DFT results

* K2NiF4-type strontium orthotitanate, applied [100]–[001] shear of +3%: PBEsol lowest zone-center optical phonon frequency (negative if imaginary) 112.4 cm^-1, average electronic part of the relative permittivity 5.031, static refractive index n(0) averaged over directions 2.243; vs experiment: unstrained Sr2TiO4 (I4/mmm): electronic permittivity 4.5 (powder, infrared reflectivity fit)
* CdHg₄Zn₃Se₈ (R3m, #160): PET-OMat-S (machine-learned potential) lowest zone-center optical phonon frequency (negative if imaginary) 15.82 cm^-1, average κ_L at 300 K 0.973 W/(m K), κ_ph(300 K) perpendicular to the c axis 1.053 W/(m K), c-axis component of the lattice thermal conductivity tensor at 300 K 0.811 W/(m K), Tr(κ_L)/3 at 300 K with zero isotopic mass variance 0.979 W/(m K)
* CaSc₂O₄ (calcium scandate) (Fd3̄m, #227): rigid-ion Morse (force field) lowest zone-center optical phonon frequency (negative if imaginary) 170.6 cm^-1
* Sr₃Zn₄ (Immm, #71): PET-OMAD-S (machine-learned potential) lowest zone-center optical phonon frequency (negative if imaginary) 59.37 cm^-1
* TiIrCoAl (F4̄3m, #216), under 16 GPa: PBEsol lowest zone-center optical phonon frequency (negative if imaginary) 210.7 cm^-1
* Mo3SnS6Se2 (P3m1): rVV10 lowest zone-center optical phonon frequency (negative if imaginary) 13.23 cm^-1
* SnGe6C (P3m1), +2.25% uniaxial strain along [0001]: PBEsol lowest zone-center optical phonon frequency (negative if imaginary) 40.82 cm^-1
* SrCO₃ (strontium carbonate) (R3m, #160), -1.5% uniaxial deformation along [0001]: r²SCAN lowest zone-center optical phonon frequency (negative if imaginary) 147.7 cm^-1